Computed values

Within r²SCAN, tetragonal Mn4Ni15Ga (P4/mmm) is found to have a formation energy of -0.22 eV per atom.
monoclinic Gd7YGa8O24 (Cm) was studied in r²SCAN (remark: the magnetic order is undecided), where its largest site-resolved magnetic moment equals 6.86 Bohr magnetons, its saturation magnetic polarisation Js equals 0.18 T and its magnetic energy difference ΔE = E_other − EFM (lowest-energy other order) equals -2 meV per magnetic atom.
trigonal BiSb2Te3 (P-3m1) was studied in r²SCAN, where its total magnetic moment per atom equals 0.00 Bohr magnetons per atom.
When LaNi5P3 (Cmcm) is measured, the volume is 13.62 Å³/atom (diffraction). orthorhombic LaNi5P3 (Cmcm) was studied in r²SCAN, where its atomic volume equals 13.4 A^3/atom.